DFT (r2SCAN) gives MnBi (P4/mmm) a B0 of 50 GPa.

r2SCAN+rVV10 gives Sn2Mo3O8 (R3m) a B0 of 52 GPa.

DFT (r2SCAN) gives orthorhombic RbMgAlF₆ (Imma) a B0 of 64 GPa.

r2SCAN+rVV10 gives triclinic NaH₂IO₅ (P1̄) a B0 of 37 GPa.

DFT (r2SCAN) predicts that tetragonal PaAl₂ (I4₁/amd) has a B0 of 89 GPa.

DFT (r2SCAN) predicts that monoclinic KLaHf₂S₆ (C2/m) has a B0 of 25 GPa.

r2SCAN+rVV10 gives tetragonal ThSbTe (I4/mmm) a B0 of 77 GPa.

r2SCAN+rVV10 gives trigonal BaSrBe₂O(BO₃)₂ (P312) a B0 of 120 GPa.

r2SCAN+rVV10 predicts that rhombohedral Tl₂PbTe₂ (R3m) has a B0 of 25 GPa.

DFT (r2SCAN) gives orthorhombic Y₂Co₂ZnSi₃ (Amm2) a B0 of 128 GPa.

r2SCAN+rVV10 gives tetragonal CsTaN₂Br₆ (I4̄m2) a B0 of 11 GPa.

Experimentally, CrB4 (Pnnm) has a bulk modulus of 232 GPa. DFT (r2SCAN) predicts that oP10-chromium tetraboride has a B0 of 282 GPa.

r2SCAN+rVV10 predicts that rhombohedral SrZr(BO₃)₂ (R3̄) has a B0 of 115 GPa.

DFT (r2SCAN) predicts that tetragonal strontium hydride bromide (P4/nmm) has a B0 of 36 GPa.

DFT (r2SCAN) gives rhombohedral Ir₃Te₆I₂ (R3̄) a B0 of 67 GPa.

DFT (r2SCAN) gives orthorhombic ReNiP (Pnma) a B0 of 265 GPa.

DFT (r2SCAN) gives orthorhombic TiNiGe (Pnma) a B0 of 172 GPa.

DFT (PBE) gives orthorhombic V₃Ir₅ (Amm2) a B0 of 296 GPa.

r2SCAN+rVV10 gives triclinic TiPO₃F₃ (P1̄) a B0 of 34 GPa.

DFT (r2SCAN) predicts that BaPt2Cu3 (P6/mmm) has a B0 of 111 GPa.

DFT (r2SCAN) gives KScF4 (Cmcm) a B0 of 44 GPa.

DFT (PBE) gives LaCoSi (I41md) a B0 of 96 GPa.

DFT (r2SCAN) gives sulfohalite (Na₆(SO₄)₂ClF) a B0 of 47 GPa.

r2SCAN+rVV10 gives orthorhombic TlHgCl₃ (Pnma) a B0 of 21 GPa.

DFT (PBE) gives T2-MgAl₂C₂ (P3̄m1) a B0 of 133 GPa.

DFT (r2SCAN) gives hexagonal Ti₆BeGe₂ (P6̄2m) a B0 of 136 GPa.

DFT (PBE) gives Ta3Nb3Sn2 (R-3) a B0 of 171 GPa.

DFT (r2SCAN) predicts that GaNbO4 (I41md) has a B0 of 222 GPa.

r2SCAN+rVV10 predicts that rhombohedral LiCdAlF₆ (R3̄) has a B0 of 21 GPa.

DFT (r2SCAN) predicts that hexagonal HgCmF₅ (P6₃/mmc) has a B0 of 113 GPa.

r2SCAN+rVV10 predicts that monoclinic Na₂P₃ (C2/m) has a B0 of 23 GPa.

DFT (r2SCAN) predicts that orthorhombic YbNiIn₂ (Cmcm) has a B0 of 74 GPa.